DFT results

With B3LYP, we obtain for Zn5HgSe3Te3 (No. 156) a computed band gap E_g of 1.44 eV.
Calculations on CaAu5Ge2 (No. 71) with rev-vdW-DF2 yield a computed band gap E_g of 0.00 eV.
With LDA, we obtain for Sc5InTe4 (I4/m) (at 0.5 GPa) a computed band gap E_g of 0.00 eV.
Calculations on C7H4F2Se (No. 11) with DD-RSH-CAM yield a computed band gap E_g of 2.93 eV.
With HSE06, we obtain for BaMn2In2 (No. 139) a computed band gap E_g of 0.00 eV.
With PBEsol, we obtain for MnFe3Si4 (No. 146) (+1.6% biaxial strain in (0001), no Poisson relaxation) a computed band gap E_g of 0.00 eV.
With PBEsol, we obtain for CaAgSe2 (No. 123) a computed band gap E_g of 0.00 eV.
With HSE06, we obtain for InGaAsSb (No. 123) (P = 1.5 GPa) a computed band gap E_g of 0.00 eV.
With HSE06, we obtain for Bi2InO4F (No. 12) ((001) in-plane biaxial strain of +1.6%) a computed band gap E_g of 3.35 eV.
Calculations on C2H8CaN2O4Te2 (P21/c) (at 8 GPa) with DD-RSH-CAM yield a computed band gap E_g of 4.67 eV.
With HSE06, we obtain for Tl2LiAgBr2Cl2 (No. 25) a computed band gap E_g of 2.78 eV.
Calculations on Cs2U2O7 (C2/m) (+2.25% biaxial strain in the (001) plane) with vdW-DF2 yield a computed band gap E_g of 1.53 eV.
Calculations on Pb2CdBr6 (No. 162) (-0.5% [11-20] uniaxial strain) with HSE06 yield a computed band gap E_g of 3.62 eV.
Calculations on BaLa2Nb2O9 (No. 139) (+1% [100] uniaxial strain) with HSE06 yield a computed band gap E_g of 2.94 eV.
With HSE06, we obtain for Ni3Ag2IrCu9 (No. 8) a computed band gap E_g of 0.00 eV.
With r2SCAN, we obtain for B2 PtTi (P = 16 GPa) a computed band gap E_g of 0.00 eV.
With vdW-DF2, we obtain for Ga6AlBN4As4 (No. 1) (+3% biaxial strain in (001), no Poisson relaxation) a computed band gap E_g of 0.00 eV.
Calculations on N (No. 12) (P = 1 GPa) with DD-RSH-CAM yield a computed band gap E_g of 14.55 eV. Measurements on N2 (Pa-3) find an optical gap of 8.5 eV (film, 6 K, VUV absorption).
With WC, we obtain for Y4HfZr3O14 (No. 166) ((0001) in-plane biaxial strain of -1.5%) a computed band gap E_g of 2.80 eV.
With rev-vdW-DF2, we obtain for alpha-SeO2 (uniaxial ε_[100] = -3.6%, ε_⊥ = 0) a computed band gap E_g of 3.19 eV.
Calculations on Cu2Ga4S6IBr (P1) (at 4.5 GPa) with HSE06 yield a computed band gap E_g of 2.39 eV.
Calculations on LiVPb2O6 (No. 146) with r2SCAN yield a computed band gap E_g of 0.57 eV.
Calculations on AgGaS2 (No. 166) (applied [11-20]–[1-100] shear of +1.5%) with HSE06 yield a computed band gap E_g of 1.76 eV. When unstrained AgGaS2 (chalcopyrite, I-42d) is measured, the band gap is 2.76 eV.
Calculations on La4ZnAg2Ga (No. 166) (R-3m-type order, 100% pairs of dissimilar atoms) with r2SCAN yield a computed band gap E_g of 0.00 eV.
With HSE12s, we obtain for Cd2NF (No. 227) a computed band gap E_g of 0.00 eV. In the lab, Cd2NF (alloy, Fm-3m) shows an optical gap of 2.48 eV (298 K, UV-vis diffuse reflectance).
Calculations on Ga5Al2P3Sb4 (No. 160) ((0001) in-plane biaxial strain of +3%) with LDA yield a computed band gap E_g of 0.00 eV.
With PBEsol, we obtain for SrCuSe2 (No. 63) ((001) in-plane biaxial strain of -2.4%) a computed band gap E_g of 0.00 eV.
Calculations on RhPt2Cu4Ni (No. 139) with HSE06 yield a computed band gap E_g of 0.00 eV.
Calculations on WC (No. 129) ((100) in-plane biaxial strain of +1.5%) with PBEsol yield a computed band gap E_g of 0.00 eV. In experiments on unstrained WC (P-6m2), the band gap is 0 eV (a metal, no gap).
Calculations on Zn2SSe (R3m) (at 1.5 GPa) with GLLB-SC yield a computed band gap E_g of 2.72 eV.
Calculations on MgCd2Zn2O5 (No. 1) ((001) in-plane biaxial strain of -2%) with HSE06 yield a computed band gap E_g of 1.93 eV.
With HSE03, we obtain for Ag2CdSiS3Te (Cm) (+1.6% biaxial strain in the (001) plane) a computed band gap E_g of 1.29 eV.